DFT results

According to r²SCAN, La2MgGeO6 (P-1) has a V/N of 11.8 A^3/atom.
At the r2SCAN+rVV10 level, chromium disulfide (I-42d, no. 122) shows a ρ of 2.92 g/cc, an energy relative to the most stable decomposition products of 403 meV/atom, a cohesion energy of 3.78 eV atom⁻¹ and a DOS(EF) of 0.40 per eV per atom.
At the r2SCAN+rVV10 level, Nb2Se5 (Pm, no. 6) shows an E_exfol of 20.9 meV/Å².
At the r²SCAN level, Ge5SiSn (P2_1, no. 4) shows a net spin moment of 0.00 μB per atom.
At the r2SCAN+rVV10 level, NO4Zr (P2_1/m, no. 11) shows a ΔHf of -1.90 eV atom⁻¹.
According to r²SCAN, Al19Mn7 (P-3m1, no. 164) has a net spin moment of 0.00 μB per atom.
According to r2SCAN+U+rVV10, F2Ni14O13 (Immm, no. 71) has a ρ of 6.52 g/cc and an energy relative to the most stable decomposition products of 28 meV/atom.
According to r²SCAN, AlMoNd2O6 (10-1) (P2_1/c, no. 14) has an E_surf of 1.62 J m⁻².
According to r²SCAN, MgO15V6 (201) (Cm, no. 8) has an E_surf of 0.37 J m⁻².
According to r²SCAN, BaCdO2 (P4/mmm, no. 123) has a V/N of 17.6 A^3/atom. As measured, BaCdO2 (Pnma) has a volume of 16.86 Å³/atom (diffraction).
According to r2SCAN+rVV10, AsCuF5 (P2_1, no. 4) has a ρ of 4.09 g/cc, an energy relative to the most stable decomposition products of 11 meV/atom and a cohesion energy of 3.76 eV atom⁻¹.
According to HSE, Ba3K2O13Re2Ta2 (Cmcm, no. 63) has a calculated minimum direct band gap of 1.46 eV.